crystal	space group	system	functional	remark	result	experiment
Sc3IrGa3	C2/m	neutral V_Sc center (9-fold site), 42-atom simulation cell, with respect to the elemental phases	HSE06 hybrid DFT	doubtful: it includes the strain energy of another functional's geometry	formation enthalpy 3.5 eV	-
SrCuO2	-	(100) film, about 9 Å thick, with Ni for the outermost Cu	HSE06 hybrid DFT	-	net magnetic moment μ 0.1 μB/atom	-
fluorite-type nickel disilicide	-	W_Ni center, sublattice concentration 1/16	r2SCAN meta-GGA	-	ΔE_sub 1.9 eV	-
TiPt8	I4/mmm	Au substituting for Ti, 20% Au	r²SCAN+SOC	-	DOS within ~0.4 eV of EF 0.904 states/eV per atom	-
Ba3ScPb2O9	P-3m1	neutral V_Pb center, 30-atom supercell	DFT (PBEsol)	doubtful: the cell, or its vacuum, may be too small for this result	DOS within ~0.4 eV of EF 0.562 states/eV per atom	-
ScSH	P-6m2	Cd_Sc center, sublattice concentration 1/8	DFT-LDA	doubtful	total spin magnetic moment of the cell 0.184 μB; maximum site-projected spin moment 0.011 μB	-
MnNi3	P63/mmc	-	PET-OMat-S (machine-learned potential)	-	average volume per atom 11 Å3/atom	MnNi3 (Pm-3m): volume = 11.60 Å³/atom (diffraction)
RhZnSb	F-43m	(110) surface, 12.8 Å film	DFT (PBEsol)	-	DOS within ~0.2 eV of EF 0.542 states/eV per atom	-
Rb2PdF3Br (110) surface	Amm2	t_film = 7.2 Å	HISS	doubtful: the cells may differ in a second way, such as a distortion that only some of them made, so their differences needn't come from the stated change	computed band gap 4.5 eV	-
Cs3PtO4 (100) surface	I4/mmm	t_film = 10.1 Å	r2SCAN meta-GGA	-	E_vac − EF 4.3 eV	-
NaGeP (11-20) surface	P6_3mc	t_film = 7.2 Å	r2SCAN meta-GGA	-	E_surf 0.8 J/m^2	-
BaSr2Mg2As4	C2/m	-	PBEsol+D3(BJ)	doubtful: it includes the strain energy of another functional's geometry	formation enthalpy -1.0 eV per atom	-
AsSeCl	P3m1	nanosheet, 3L	PBEsol+D3(BJ)+SOC	-	computed band gap 0.0 eV	-
strontium sulfide (SrS)	-	(001)-oriented film, ≈15 Å thick, Sr → Cd substitution at the outermost Sr sites	HSEsol	-	E_vac − E_CBM 5.3 eV	-
Cd2Zn2Se3Te	Pm	I_Se center (site 5 of 6), sublattice concentration 1/12	HSE06 hybrid DFT	-	computed max. energy gap near EF 1.359 eV; computed HOMO-LUMO gap 0.000 eV	-
LaAg2Zn	R-3m	(10-10) surface, 7.9 Å film	r2SCAN meta-GGA	doubtful: the cells may differ in a second way, such as a distortion that only some of them made, so their differences needn't come from the stated change	E_vac − EF 3.3 eV	-